{"compound": "AgSn", "space_group": "Pm-3m, no. 221", "method": "LDA", "remark": "doubtful: it includes the strain energy of another functional's geometry", "E − E(P3m1) [meV atom⁻¹]": 8.65}
{"compound": "GaAlB2N4", "space_group": "Cm, no. 8", "method": "TPSS", "calculated bandgap energy [eV]": 3.94}
{"compound": "cubic BaSnO3", "space_group": "Pm-3m", "system": "started as Pm-3m", "lab value": "shear modulus 99.9 GPa (cubic, ceramic), Young's modulus 244 GPa (ceramic, 298 K, 95% dense)", "method": "PBEsol", "G_VRH [GPa]": 96.65, "VRH Young's modulus [GPa]": 238.6, "elastic stiffness constant C11 [GPa]": 283.2, "elastic stiffness constant C12 [GPa]": 82.70, "elastic stiffness constant C44 [GPa]": 94.33}
{"compound": "chalcopyrite AgGaSe2", "space_group": "I-42d", "lab value": "band gap 1.83 eV (chalcopyrite, 300 K)", "method": "PBE+D3", "calculated lowest direct bandgap [eV]": 0.280}
{"compound": "tetragonal barium titanium oxide", "system": "under biaxial strain of +1.2% in the (110) plane", "lab value": "unstrained BaTiO3 (P4mm): volume 12.86 Å³/atom (diffraction)", "method": "PET-OMAD-S (machine-learned potential)", "atomic volume [Å³ per atom]": 13.0}
{"compound": "CdZnCl4", "system": "isolated sheet", "method": "PBEsol+D3(BJ)", "average electron effective mass [mₑ]": 0.46}
{"compound": "InAlPSb", "space_group": "P3m1, no. 156", "system": "under biaxial strain of +2.25% in the (11-20) plane", "method": "PBEsol", "remark": "without LO-TO splitting", "highest phonon wavenumber at q = 0 (without LO–TO splitting) [cm-1]": 384}
{"compound": "osbornite (titanium mononitride)", "system": "P = 6 GPa", "lab value": "TiN (Fm-3m) at ambient pressure: a = 4.244 Å; TiN (cubic, Fm-3m) at ambient pressure: density 5.44 g/cm³ (theoretical density)", "method": "PBEsol", "unit-cell parameter a [angstrom]": 4.184, "volumetric mass density [g/cm3]": 5.612, "nearest-neighbor distance averaged over all atoms [angstrom]": 2.092, "shortest N–neighbor distance in the first coordination shell [angstrom]": 2.092, "longest N–neighbour distance in the first coordination sphere [angstrom]": 2.092, "change in cell volume [%]": -1.895}
{"compound": "Zr2Nb3C2N3", "space_group": "Cm, no. 8", "system": "uniaxially strained by +4.5% along [100]", "method": "PBEsol", "atomic volume [Å³ per atom]": 11.5}
{"compound": "CsAuTe", "space_group": "Pmma, no. 51", "system": "under biaxial strain of -1.2% in the (001) plane", "lab value": "unstrained CsAuTe (Pmma): volume 39.55 Å³/atom (diffraction)", "method": "PET-OMat-S+D3(BJ) (machine-learned potential)", "atomic volume [Å³ per atom]": 38.8}
{"compound": "WTiSTe3", "space_group": "P-3m1, no. 164", "method": "rev-vdW-DF2", "E_f [eV/atom]": -0.52}
{"compound": "delafossite InAgO2", "space_group": "R-3m, no. 166", "lab value": "a = 3.277, c = 18.887 Å (3-layer polytype, powder XRD)", "method": "PBEsol", "volumetric mass density [g/cm3]": 7.213, "nearest-neighbor distance averaged over all atoms [angstrom]": 2.090, "unit-cell parameter a [angstrom]": 3.286, "c [angstrom]": 18.82, "average In-site bond length (6 nearest neighbors) [angstrom]": 2.181}
{"compound": "manganese monoxide", "space_group": "R-3m, no. 166", "system": "under biaxial strain of -3% in the (0001) plane", "method": "HSE06", "net magnetic moment μ [Bohr magnetons per atom]": 0.00}
{"compound": "Cu5NiSn2", "space_group": "Amm2", "system": "-1% biaxial strain in the (010) plane", "method": "LDA", "remark": "doubtful", "strain energy per atom [meV atom⁻¹]": 1.410}
{"compound": "TiCrRu2N2", "space_group": "P4mm", "method": "WC", "N(E) within ~0.2 eV of E_F [states/eV per atom]": 1.232}
{"compound": "SrLaNiO4", "space_group": "Cmcm", "method": "PW91", "atomic volume [Å³ per atom]": 13.2}